Computed values

CeCoAs (F4̄3m) / GGA-PBE / formation enthalpy -0.8 eV/atom
Na2Li3AuSb2 (P63/mmc), no spin / r²SCAN / formation enthalpy -0.6 eV/atom
Ag₅CuPt₂O₈ (P2/m) / r²SCAN / formation enthalpy -0.4 eV/atom
ZrRuB (P6̄2m) / r²SCAN / formation enthalpy -0.8 eV/atom
ScTaB₃ (Cmcm), no spin / r²SCAN / formation enthalpy -0.9 eV/atom
HgReCl₆ (P312) / r²SCAN+rVV10 / formation enthalpy -0.9 eV/atom
CsMgBi (P63/mmc) / GGA-PBE / formation enthalpy -0.4 eV/atom
InO(OH) (P2₁3) / r²SCAN / formation enthalpy -1.5 eV/atom
MoNi2P3 (P-6m2) / r²SCAN / formation enthalpy -0.5 eV/atom
pyrochlore Lu2Ge2O7 (Fd-3m) / HSE / formation enthalpy -2.7 eV/atom
K₃CuTe₂ (R32) / r²SCAN / formation enthalpy -0.8 eV/atom
Ti₄Ta₅Ru₉ (P3̄m1) / GGA-PBE / formation enthalpy -0.5 eV/atom
KSmAu4 (F-43m) / r²SCAN / formation enthalpy -0.4 eV/atom
cubic BaZrO₃ (Pm3̄m) / HSE / formation enthalpy -3.4 eV/atom; vs measured: formation enthalpy = -3.689 eV/atom (298 K, Barin's thermochemical tables)
Zr₂ReRh (Pm3̄m) / r²SCAN / formation enthalpy -0.6 eV/atom
K₂Mn₄S₅ (C2/m) / r²SCAN / formation enthalpy -1.1 eV/atom